Computed values

* tetragonal germanium monophosphide: rev-vdW-DF2 volume per atom 18.1 Å^3/atom; vs lab value: GeP (C2/m): volume = 20.75 Å³/atom (90 K, diffraction)
* Sc2Si (P4/nmm): BEEF-vdW volume per atom 20.2 Å^3/atom
* tetragonal Au1 Nb7 (P4/mmm, no. 123): MACE-MPA-0 (machine-learned potential) volume per atom 18.1 Å^3/atom
* Zr4NiCu (Cmmm): r2SCAN+rVV10 volume per atom 18.7 Å^3/atom
* tetragonal Cu1 Ge2 Pd1 Sr1 (I-4m2, no. 119): hybrid DFT (HSE06) volume per atom 19.4 Å^3/atom
* Al2CTe (I-42d): PET-OMat-S (machine-learned potential) volume per atom 18.9 Å^3/atom
* tetragonal Ge2 Ni1 Sn1 Sr1 (I4mm, no. 107): DFT-PBEsol volume per atom 20.4 Å^3/atom
* rhombohedral Fe1 Nb2 V3 (R-3m, no. 166), -1.5% biaxial strain in the (0001) plane: MS1 volume per atom 14.3 Å^3/atom
* orthorhombic La2 Ni1 Zn1 (Amm2, no. 38), +1.5% biaxial strain in the (001) plane: hybrid DFT (HSE06) volume per atom 26.5 Å^3/atom
* Sr2IrH5 (I4mm): DFT (LDA) volume per atom 13.1 Å^3/atom
* orthorhombic C3 Si2 Zr1 (Imm2, no. 44), -1.5% uniaxial strain along [010]: DFT-PBEsol volume per atom 12.0 Å^3/atom
* rhombohedral S (R-3), at 2 GPa: rVV10 volume per atom 21.1 Å^3/atom; vs lab value: S (R-3) at ambient pressure: volume = 24.10 Å³/atom (diffraction)